crystal; symmetry; case; measured; functional; result
trinickel tetraselenide; C2/m, no. 12; on the lattice of Pd3Se4; unstrained Ni3Se4 (C2/m): band gap 0 eV (metallic, no gap); DFT-r2SCAN; calculated E_gap 0.0 eV
Sr2CN2H2; P-3m1, no. 164; -; -; PET-MAD-S 1.6 (machine-learned potential); compression modulus 48 GPa
Sc4SeS3; Cmmm, no. 65; -; -; PET-OMAD-S (machine-learned potential); compression modulus 96 GPa
C2H6Zn; P21/c; at 4 GPa; -; HSE06+D3; "longest center-to-vertex distance in the C coordination polyhedron 1.091 Å; volumetric change -22.34 %"